Task: estimate the r2SCAN result for GaCr4Se8 (space group F-43m, cubic).
Answer: average volume per atom 21.7 A^3/atom

Task: estimate the r2SCAN result for MgZn3F8 (space group Cm).
Answer: average volume per atom 13.2 A^3/atom

In the lab, ZnTeO3 (Pbca) shows a volume of 14.46 Å³/atom (diffraction).
Task: estimate the r2SCAN result for ZnTeO3 (space group Pbca).
Answer: average volume per atom 14.4 A^3/atom

Q: What does r2SCAN give for Mg4SiS6 (space group Cc, monoclinic)?
A: The average volume per atom is 21.6 A^3/atom.

Experiment gives Y2Be2GeO7 (P-421m) a volume of 10.94 Å³/atom (diffraction).
Q: What does r2SCAN give for Y2Be2GeO7 (space group P-421m)?
A: The average volume per atom is 10.9 A^3/atom.

Q: What does r2SCAN+U give for NiF3 (space group R-3)?
A: The average volume per atom is 10.7 A^3/atom.

Task: estimate the r2SCAN result for Sr2SmSbO6 (space group P21/c, monoclinic).
Answer: average volume per atom 14.5 A^3/atom

Q: What does r2SCAN+rVV10 give for CsSnSe2S (space group P-1, triclinic)?
A: The average volume per atom is 31.9 A^3/atom.

Experimentally, Ag3SI (R3) has a volume of 23.06 Å³/atom (diffraction).
Q: What does r2SCAN give for gamma-Ag3SI?
A: The average volume per atom is 23.6 A^3/atom.

Q: What does r2SCAN give for Ag2InAlO4 (space group P-3m1, trigonal)?
A: The average volume per atom is 12.8 A^3/atom.

Q: What does r2SCAN give for Lu3Y13O24 (space group C2)?
A: The average volume per atom is 14.7 A^3/atom.

Q: What does r2SCAN+U give for Bi12NiO20 (space group C2)?
A: The average volume per atom is 16.0 A^3/atom.

Q: What does r2SCAN give for Ca3Sn2O7 (space group Cmcm, orthorhombic)?
A: The average volume per atom is 13.1 A^3/atom.

Q: What does r2SCAN give for LaAl4 (space group I4/mmm, tetragonal)?
A: The average volume per atom is 21.2 A^3/atom.

Q: What does r2SCAN+rVV10 give for Sr3CaTe4 (space group Cmmm, orthorhombic)?
A: The average volume per atom is 35.8 A^3/atom.

Measurements on Ba2Ho(BO3)2Cl (P21/m) find a volume of 15.98 Å³/atom (diffraction).
Task: estimate the r2SCAN result for Ba2Ho(BO3)2Cl (space group P21/m).
Answer: average volume per atom 15.9 A^3/atom